Al2Fe3Th (space group P6/mmm) by DFT (r2SCAN) → volume per atom 16.4 Å³ per atom
La2Y4Se9S2 (space group Pm), no spin by DFT (r2SCAN) → volume per atom 24.5 Å³ per atom
Cs3SbS2F4 (space group Pc) by r2SCAN+rVV10 → volume per atom 26.3 Å³ per atom
GaMg2Cu3O8 (space group R-3m) by DFT (r2SCAN) → volume per atom 10.2 Å³ per atom
NbTlCs2Te4 (space group I-42m) by r2SCAN+rVV10 → volume per atom 42.1 Å³ per atom
CrRaSi2O6 (space group P4/mmm) by r2SCAN+U → volume per atom 14.9 Å³ per atom
LiCrSnO4 (space group Imma) by r2SCAN+U → volume per atom 11.2 Å³ per atom
TiCuCl6 (space group P-421m) by r2SCAN+U → volume per atom 29.6 Å³ per atom
CuCsTe (space group Cmcm) by DFT (PBE) → volume per atom 42.8 Å³ per atom
La4AsP3 (space group R-3m) by r2SCANh → volume per atom 28.4 Å³ per atom
PaPt2AlSi (space group P4/nmm) by DFT (r2SCAN) → volume per atom 17.7 Å³ per atom
SrNi3B2 (space group P6/mmm) by DFT (r2SCAN) → volume per atom 11.6 Å³ per atom
Tl4Cs2SbF9 (space group P1) by r2SCAN+rVV10 → volume per atom 20.8 Å³ per atom
magnesium titanate (space group P-31c), spin-restricted by r2SCAN+U → volume per atom 10.4 Å³ per atom [measured: MgTiO3 (R-3): volume = 10.26 Å³/atom (diffraction)]
Hf2CO2 (space group P-3m1) by r2SCAN+rVV10 → volume per atom 11.6 Å³ per atom
αII-vanadyl phosphate by DFT (r2SCAN) → volume per atom 11.4 Å³ per atom [measured: VO(PO4) (Pnma): volume = 11.87 Å³/atom (diffraction)]
SnPrLi (space group F-43m) by DFT (r2SCAN) → volume per atom 25.9 Å³ per atom
Au3KS2 (space group P-3m1) by r2SCAN+rVV10 → volume per atom 25.4 Å³ per atom
Ba2MoReO6 (space group Fm-3m) by r2SCAN+U → volume per atom 13.5 Å³ per atom
TlLiCl2 (space group I4/mcm) by r2SCAN+rVV10 → volume per atom 23.4 Å³ per atom
NaYO2 (space group R-3m) by DFT (PBE) → volume per atom 14.2 Å³ per atom [measured: NaYO2 (C2/c): volume = 13.62 Å³/atom (diffraction)]
YPtP (space group P-6m2) by DFT (r2SCAN) → volume per atom 19.0 Å³ per atom
V7Cs3O16 (space group P-1) by r2SCAN+U → volume per atom 18.8 Å³ per atom
lead(II) oxide (space group P213) by DFT (r2SCAN) → volume per atom 19.8 Å³ per atom [measured: PbO (P4/nmm): volume = 19.64 Å³/atom (diffraction)]
AlCuLi4S4 (space group I-42m) by DFT (PBE) → volume per atom 16.8 Å³ per atom
Cu5Sc3Y2Ge5 (space group R3m) by DFT (r2SCAN) → volume per atom 17.5 Å³ per atom
Ir4SrB4 (space group I4/m) by DFT (r2SCAN) → volume per atom 13.2 Å³ per atom
aluminum oxychloride (space group Pmmn) by DFT (r2SCAN) → volume per atom 15.4 Å³ per atom [measured: volume = 16.71 Å³/atom (diffraction)]
Ru2RbO6 (space group Fd-3m) by DFT (r2SCAN) → volume per atom 14.2 Å³ per atom
Cs2MgH4 (space group I4/mmm) by DFT (r2SCAN) → volume per atom 26.6 Å³ per atom [measured: Cs2MgH4 (Pnma): volume = 23.59 Å³/atom (diffraction)]
Pb5Mg (space group C2/m) by DFT (r2SCAN) → volume per atom 29.8 Å³ per atom
potassium dichloroargentate (space group I41/amd) by r2SCAN+rVV10 → volume per atom 25.4 Å³ per atom